compound; space group; system; theory; remark; result; experiment
In3GaSe4; Pm; -; revPBE+D3(BJ); -; hole effective mass (harmonic mean over directions) 0.141 m_0; -
Ge-IV; -; -; DFT-PBE; -; atomic volume 21.9 Å^3/atom; Ge (Fd-3m): volume 22.64 Å³/atom (298 K, diffraction)
tetragonal zirconium oxide ZrO2; P4_2/nmc; -; rev-vdW-DF2; -; "calculated largest eigenvalue gap in the neighborhood of the Fermi level 4.029 eV; calculated E_LUMO − E_HOMO 4.029 eV"; band gap 5.8 eV (tetragonal)
trigonal indium gallium scandium nitride In4GaSc3N8; P3m1; In_Sc^{0} (site 2 of 3), 48-atom cell, from the pure elements; DFT-PBEsol; -; E_f 3.69 eV; -
(100)-oriented alpha-CdSO4 surface; Pmn2_1; 9.9 Å film; PW91; -; electron affinity χ 4.93 eV; -
hexagonal BiTeCl; P6_3mc; ultrathin sheet, 1 layer; r²SCAN+D3(BJ); doubtful; electron affinity χ 4.89 eV; -
(11-20)-oriented rhombohedral In5P2AsSb2 surface; R3m; 4.4 Å film; DFT (r2SCAN); -; calculated energy band gap 1.74 eV; -
(110)-oriented tetragonal NbNO surface; I4_1md; 8.4 Å film; LAK; -; electron affinity χ 4.40 eV; -
trigonal TiSi5C6; P3m1; -; HSEsol; -; "calculated largest eigenvalue gap in the neighborhood of the Fermi level 1.477 eV; calculated E_LUMO − E_HOMO 1.477 eV"; -
(111)-oriented cubic Mg2Sn surface; -; 7.9 Å film; DFT-PBEsol; doubtful: it includes the strain energy of another functional's geometry; surface energy 0.51 J/m²; -
tetragonal LiZnPS4; I-4; Sn_P, 1 in 5; MACE-MPA-0+D3(BJ) (machine-learned potential); -; substitutional energy 0.50 eV; -
Ca4Cl5F3; P-43m; -; WC; -; formation enthalpy -2.82 eV/atom; -
rhombohedral Ga2PSb; R3m; Cd_Ga (next to 1 P and 3 Sb), 25% Cd; DFT (r2SCAN); -; average DOS within approximately ±0.4 eV of the Fermi level 0.170 states/eV per atom; -
Zr5C2N3; R-3m; neutral C-on-N antisite (site 2 of 2), 40-atom cell; DFT-PBE; -; "mean radial displacement of the defect's first coordination shell (positive outward) -0.009 Å; largest host-atom relaxation distance 0.025 Å"; -
trigonal lithium tin nitride Li2SnN2; P-3m1; -; PET-MAD-S 1.6 (machine-learned potential); -; atomic volume 9.9 Å^3/atom; -
orthorhombic indium gallium arsenide In3Ga5As8; Amm2; V_Ga^{0} (site 1 of 3), 32-atom cell, from the pure elements; WC; doubtful: it includes the strain energy of another functional's geometry; E_f 2.54 eV; -
tetragonal copper tin oxide CuSn3O4; I4mm; ultrathin sheet, 1 layer; MACE-MPA-0 (machine-learned potential); doubtful: it includes the strain energy of another functional's geometry; formation enthalpy -1.17 eV/atom; -
4H-SnS2; -; ultrathin sheet, 1 layer; HSE06@PBE; -; E_vac − E_VBM 7.32 eV; SnS2 (P-3m1): ionisation energy 6.44 eV (single crystal, 300 K, slight surface contamination, possible band bending, XPS)
(10-10)-oriented trigonal Pt-Al compound Pt2Al3 surface; P-3m1; 3.6 Å film; DFT-PBEsol; -; "mean nearest-neighbour (NN) spacing 2.469 Å; geometric slab thickness excluding atomic radii 2.313 Å; minimum nearest-neighbour distance 2.450 Å"; -
(11-20)-oriented trigonal tungsten molybdenum nitride WMoN2 surface; P3m1; 5.8 Å film; DFT-PBE; doubtful: it includes the strain energy of another functional's geometry; surface energy 1.29 J/m²; -
(100)-oriented tetragonal thorium ruthenium germanide ThRu2Ge2 surface; I4/mmm; 4.2 Å film; CHGNet 0.3.0 (machine-learned potential); -; surface energy 0.89 J/m²; -
orthorhombic hafnium zirconium titanium oxide HfZrTi2O8; Cmm2; H_i^{0}, 24-atom cell; DFT-PBE; doubtful; calculated largest eigenvalue gap in the neighborhood of the Fermi level 2.556 eV; -
monoclinic Ti4Si3Ge; P2/m; V_Si^{0} (site 2 of 3), 32-atom cell; DFT-PBEsol; -; average DOS within approximately ±0.4 eV of the Fermi level 0.681 states/eV per atom; -
tetragonal strontium zirconium titanium oxide Sr2ZrTiO6; I4/m; -; DFT-PBE; -; calculated smallest valence-to-conduction band gap at the same k-point 2.735 eV; -
orthorhombic palladium nickel silicide PdNiSi2; Pmc2_1; -; DFT-PBEsol; -; "a-axis length 3.375 Å; length of lattice vector b 5.839 Å; unit-cell edge length c 5.346 Å; crystallographic density Dx 6.974 g/cc; mean nearest-neighbour (NN) spacing 2.326 Å; minimum nearest-neighbour distance 2.303 Å"; -
(001)-oriented rock-salt ZrN surface; -; 9.1 Å film; DFT-PBEsol; -; "mean nearest-neighbour (NN) spacing 2.202 Å; geometric slab thickness excluding atomic radii 6.900 Å; minimum nearest-neighbour distance 2.124 Å"; -
(010)-oriented orthorhombic indium gallium aluminum arsenide InGaAlAs3 surface; Imm2; 4.2 Å film; DFT-PBEsol; -; electron affinity χ 3.94 eV; -
(100)-oriented orthorhombic hafnium tantalum silicide HfTaSi4 surface; Pmma; 5.4 Å film; DFT (LDA); -; surface energy 1.75 J/m²; -
rhombohedral potassium zinc phosphide K4ZnP2; R-3m; -; DFT-PBE; -; "a-axis length 5.657 Å; unit-cell edge length c 26.27 Å; crystallographic density Dx 1.942 g/cc; mean nearest-neighbour (NN) spacing 2.846 Å; minimum nearest-neighbour distance 2.224 Å"; a = 5.664 Å (single crystal, single-crystal X-ray diffraction)
(110)-oriented Al surface; -; 11.4 Å film; DFT-PBEsol; -; "mean nearest-neighbour (NN) spacing 2.802 Å; geometric slab thickness excluding atomic radii 9.866 Å; minimum nearest-neighbour distance 2.790 Å"; -
TaNb3V2C6; C2/m; (100) surface, 9.2 Å film; DFT-PBEsol; -; work function 4.20 eV; -
Ti3GeS4Se4; -; ultrathin sheet; DFT (LDA); doubtful; work function 5.76 eV; -